Simulation summary

We ran PET-MAD-S 1.6+D3(BJ) (machine-learned potential) on Hf3SnO8 in Amm2 and found that its volume is 11.1 Å³ per atom.

We ran DFT-PBE on NbZrN2 in #123 (under biaxial strain of -0.5% in the (001) plane) and found that its volume is 11.4 Å³ per atom.

We ran PBE+D3(BJ) on ReMo3S8 in #44 ([100] axis strained uniaxially by +2.4%) and found that its volume is 17.4 Å³ per atom.

We ran RPBE on AlGa3Nb4 in #47 and found that its volume is 17.2 Å³ per atom.

When ScB2AlN4 in #111 is calculated with DFT-PBEsol, the volume is 8.8 Å³ per atom.

Experimentally, unstrained GeTe (Fm-3m) has a volume of 27.16 Å³/atom (diffraction). We ran CHGNet 0.3.0 (machine-learned potential) on α-GeTe in R3m (+0.8% biaxial strain in the (11-20) plane) and found that its volume is 27.2 Å³ per atom.

We ran PET-OMAD-S (machine-learned potential) on Sn2CuAg5 in #25 ([010] axis strained uniaxially by +1%) and found that its volume is 17.5 Å³ per atom.

We ran rigid-ion Morse (force field) on TiZrBa2O6 in #225 (initial space group R3m) and found that its volume is 13.7 Å³ per atom.